Computed values

r²SCAN run on SrPd3Al5 (Cmcm) finished: atomic volume = 19 Å^3/atom
r2SCAN+U run on CsNaNpBr₆ (P-31c) finished: atomic volume = 43 Å^3/atom
r²SCAN run on CeAl₂Ge₂ (P-3m1) finished: atomic volume = 22 Å^3/atom
r²SCAN run on Y₃Cu₄Zn₄ (Immm) finished: atomic volume = 18 Å^3/atom
r2SCAN+U+rVV10 run on KNiScCl₆ (P312) finished: atomic volume = 26 Å^3/atom
r²SCAN run on PdCr2Se4 (Fd-3m) finished: atomic volume = 21 Å^3/atom
r²SCAN run on zirconium dioxide (Pbca) finished: atomic volume = 13 Å^3/atom; vs measured: ZrO2 (P21/c): volume 11.74 Å³/atom (diffraction)
r²SCAN run on CeNiGa2 (Cmmm) finished: atomic volume = 19 Å^3/atom
r²SCAN run on MnPd₅Ga (P4/mmm) finished: atomic volume = 16 Å^3/atom
r2SCAN+rVV10 run on Rb2K3Br5 (C2/m) finished: atomic volume = 38 Å^3/atom
r2SCAN+U run on MgMn₂GaO₆ (P1) finished: atomic volume = 10 Å^3/atom
r²SCAN run on Ni2AsP (P21/c) finished: atomic volume = 13 Å^3/atom